{"formula": "VRuAs", "sg": "Pnma", "xc": "DFT (PBEsol)", "bulk modulus [GPa]": 207}
{"formula": "SiN₂", "sg": "Pa-3, cubic", "xc": "r2SCAN meta-GGA", "bulk modulus [GPa]": 351, "observed": "bulk modulus = 354 GPa"}
{"formula": "Mn₁₂Ho", "sg": "I-4m2, tetragonal", "xc": "r2SCAN meta-GGA", "bulk modulus [GPa]": 67}
{"formula": "K2Ti5Se8", "sg": "P2/m", "xc": "r2SCAN meta-GGA", "bulk modulus [GPa]": 55}